According to DFT (PBEsol), ThAg2 (P6/mmm, hexagonal) has a cell volume per atom of 22.0 Å3/atom. In the lab, ThAg2 (P6/mmm) shows a volume of 22.65 Å³/atom (diffraction).
At the DFT-LDA level, CdHgZn2Se4 (Pm, monoclinic) shows a cell volume per atom of 24.7 Å3/atom.